Calculated properties

| compound | space group | case | functional | remark | result | experiment |
|---|---|---|---|---|---|---|
| sulvanite-type Cu3VTe4 | P-43m | - | HSE | - | theoretical Eg^dir 1.367 eV | - |
| Cs4TlCl5 | I4 | - | r2SCAN+SOC | - | ΔHf -2.01 eV/atom | - |
| Ta4TiW5 | P4/mmm | - | LDA (VWN) | - | D(E) averaged from about 0.2 eV below to about 0.2 eV above EF 0.904 states/eV per atom | - |
| NbCuB | P-62m | - | MACE-MPA-0 (machine-learned potential) | - | V/N 11.4 Å^3/atom | - |
| ZnV2O6 | Amm2 | under an applied pressure of 8 GPa | HSEsol | - | theoretical bandgap energy 3.16 eV | ZnV2O6 (C2/m) at ambient pressure: band gap 2.09 eV (powder, diffuse reflectance) |
| HgCd4STe4 | R3m | - | MACE-MPA-0 (machine-learned potential) | - | lowest optical phonon frequency at Γ (imaginary shown as negative) 18.76 cm-1 | - |
| CaIn2PbI3Br3 | P1 | - | GGA-PBEsol | - | G_VRH 4.82 GPa; Young's modulus E in the Hill approximation 13.19 GPa; max. Γ phonon freq. (computed cell) 183.3 cm-1; energy of mixing ΔE_mix (reference states: CaIn2PbBr6 and CaIn2PbI6, both in space group R3) 4.266 meV/atom; νH 0.368; longitudinal wave speed cL in a polycrystal 2.215 km s⁻¹ | - |
| Mo2InSn3 | Fmm2 | - | HSE | - | D(E) averaged from about 0.2 eV below to about 0.2 eV above EF 0.461 states/eV per atom | - |
| Hg4SSeTe2 | I-42m | under uniaxial strain of +2.4% in the [110] direction | Stillinger-Weber (force field) | - | lowest optical phonon frequency at Γ (imaginary shown as negative) 58.95 cm-1 | - |
| Sr2Zn3 | P-3m1 | - | GGA-PBEsol | - | V/N 28.7 Å^3/atom | - |
| HfCuZn6 | P4/mmm | - | HISS | - | theoretical bandgap energy 0.00 eV | - |
| Li2Al2SeS3 | C2 | - | r2SCAN+D4 | doubtful: it includes the strain energy of another functional's geometry | ΔHf -1.46 eV/atom | - |